| crystal | symmetry | system | theory | remark | result | observed |
|---|---|---|---|---|---|---|
| Cs2TeI6 | Fm-3m | +2.4% shear strain between [110] and [001] | PBEsol+D3(BJ)+SOC | - | calculated Eg^dir 1.139 eV | - |
| zinc-blende GaSb | F-43m | - | DFT-PBEsol | doubtful: the gap is so narrow that the bands may be crossed or inverted | calculated VBM–CBM gap 0.07 eV | band gap 0.7 eV (zincblende, 300 K) |
| ScAlTa2O8 | Imm2, no. 44 | - | SevenNet-0 (machine-learned potential) | - | mean atomic volume 11.4 A^3/atom | - |
| Al4SeS3 | Pm | - | DFT-PBEsol | - | bulk elastic modulus 31 GPa | - |
| PdIrGe | P63/mmc, no. 194 | - | PET-MAD-S 1.6 (machine-learned potential) | - | mean atomic volume 14.5 A^3/atom | - |
| SrRuO3 | Pm-3m, no. 221 | at a pressure of 10 GPa | DFT-PBE | - | total magnetic moment per atom 0.27 Bohr magnetons per atom | SrRuO3 (orthorhombic distorted perovskite (GdFeO3 type), Pnma) at ambient pressure: saturation moment per atom 0.28 μB (high-field magnetization) |
| cubic perovskite PbSnO3 | - | at the lattice parameters of BaSnO3 | RPBE | - | calculated Eg^dir 2.058 eV | unstrained PbSnO3 (Fd-3m): band gap 2.8 eV (powder, UV-vis diffuse reflectance) |
| CrFeCN | P3m1, no. 156 | -2.4% (0001) biaxial strain | DFT (r2SCAN) | - | average DOS within approximately ±0.2 eV of the Fermi level 0.559 states/eV per atom; Fermi velocity averaged over the Fermi surface 2.916 10⁵ m/s; spin polarization near the Fermi level 33.51 %; maximum local spin moment 1.710 μ_B | - |
| ordered Sn0.75Ge0.25Se | Imma, no. 74 | - | hybrid DFT (HSE06) | - | calculated VBM–CBM gap 0.83 eV | - |
| MnO2 | Fm-3m, no. 225 | - | DFT-PBEsol | - | average DOS within approximately ±0.2 eV of the Fermi level 0.344 states/eV per atom; Fermi velocity averaged over the Fermi surface 3.139 10⁵ m/s; spin polarization near the Fermi level 69.07 %; maximum local spin moment 3.105 μ_B; structural energy difference relative to the Fd-3m form 321.1 meV per atom | MnO2 (P42/mnm): ordered moment 2.34 μB (for Mn) |
| ZrTa5C6 | P2/m, no. 10 | - | PET-OMAD-S (machine-learned potential) | - | bulk elastic modulus 292 GPa | - |
| ordered MoS0.75Se0.5Te0.75 | Pm, no. 6 | under biaxial strain of +3% in the (001) plane, other dimensions fixed | PBE+D3(BJ) | - | mean nearest-neighbour distance 2.513 angstrom; shortest S–neighbor distance in the first coordination shell 2.400 angstrom; maximum first-shell bond length around sulfur 2.446 angstrom | - |
| C3Si | P-4m2, no. 115 | - | DFT-PBEsol | - | bulk elastic modulus 289 GPa | - |
| ordered SnS0.875Se0.125 | Fmm2, no. 42 | - | rev-vdW-DF2 | - | mean atomic volume 24.5 A^3/atom | - |
| TaNb4VN6 | P-6, no. 174 | uniaxial [1-100] strain of +2% | DFT (LDA) | - | average DOS within approximately ±0.4 eV of the Fermi level 0.230 states/eV per atom | - |
| ZrS2 | - | two-dimensional crystal, at the lattice parameters of TiS2 | MS2 | - | ionization potential 6.11 eV | - |